PBE predicts that Sn2Si5 [R3m] has a formation enthalpy of 0.2 eV/atom.
PBEsol gives monoclinic ordered ScIn$_{0.5}$Ga$_{0.5}$S$_3$ [Cm] (+2% (001) biaxial strain, out-of-plane dimension fixed) a theoretical bandgap energy of 1.5 eV.
PBEsol gives tetragonal Ga$_2$AlP$_3$ [I-4m2] ((001) biaxial strain, ε = +2%) an electron effective mass m* of 0.34 mₑ.
RPBE+D3 gives LiKBr2 [P4/mmm] (remark: doubtful: it includes the strain energy of another functional's geometry) a formation enthalpy of -1.7 eV/atom.
PBE predicts that orthorhombic CuLiO$_4$ [Amm2] has a mean density of states in a window of roughly ±0.2 eV centred on E$_F$ of 0.746 states/eV per atom.
EAM (force field) gives cubic AlPtCo [F-43m] an isotropic shear modulus μ (Hill approximation) of 16.98 GPa, a Young's modulus (Voigt–Reuss–Hill average) of 49.26 GPa, a C11 of 197.5 GPa, a C12 of 152.0 GPa, a C44 of 13.93 GPa and a Poisson's ratio (Voigt–Reuss–Hill average) of 0.451.
PBE+D3(BJ) gives orthorhombic ordered WS$_{1.5}$Te$_{0.5}$ [Imm2] (+1.6% (010) biaxial strain, out-of-plane dimension fixed) an energy difference ΔE with respect to the unstrained lattice of 7.400 meV atom⁻¹ and a mean in-plane stress σ$_∥$ (positive = tensile) of 3.834 GPa.
PBEsol gives fcc aluminum a lattice parameter a of 4.013 angstrom, a ρ of 2.773 g/cm³, a mean distance to the closest neighbouring atom of 2.838 angstrom, a shortest Al nearest-neighbour distance of 2.838 angstrom and a maximum distance from Al to its first-shell neighbors of 2.838 angstrom. In the lab, Al (Fm-3m) shows a = 4.04 Å (fcc, 298 K) and a density of 2.7 g/cm³ (cubic, 293 K).
SCAN gives tetragonal VTi$_2$C$_3$ [I4/mmm] a mean density of states in a window of roughly ±0.2 eV centred on E$_F$ of 0.323 states/eV per atom.
PBE predicts that tetragonal Sn$_2$AuAgNi$_4$ [P4/mmm] ((001) biaxial strain, ε = +1.5%) has a volume per atom of 15 Å³ per atom.
LDA gives CrPdOSe [Pm] a formation enthalpy of -0.7 eV/atom.
PBE+D2 gives trigonal ordered Mg$_{0.5}$Zn$_{0.5}$O [P3m1] ((0001) biaxial strain, ε = -3%) a theoretical bandgap energy of 1.9 eV. When Mg0.5Zn0.5O (alloy, P63mc) is measured, the band gap is 4.5 eV (film).
PBEsol gives B2 AgMg (under 8 GPa) a volume per atom of 16 Å³ per atom. Measurements on AgMg (Pm-3m) at ambient pressure find a volume of 17.64 Å³/atom (diffraction).
PBEsol gives cubic ordered Sn$_{0.75}$Si$_{0.25}$C [P-43m] ((001) biaxial strain, ε = +0.75%) a static ε$_r$ of 13.
SevenNet-0 (machine-learned potential) predicts that triclinic ordered NbAs$_{0.75}$P$_{0.25}$ [P1] (ordering with P1 symmetry, 50% of pairs unlike) has a volume per atom of 18 Å³ per atom.
MACE-MPA-0 (machine-learned potential) gives SrZn2Ge2 [I4/mmm] (at 1 GPa) a volume per atom of 20 Å³ per atom.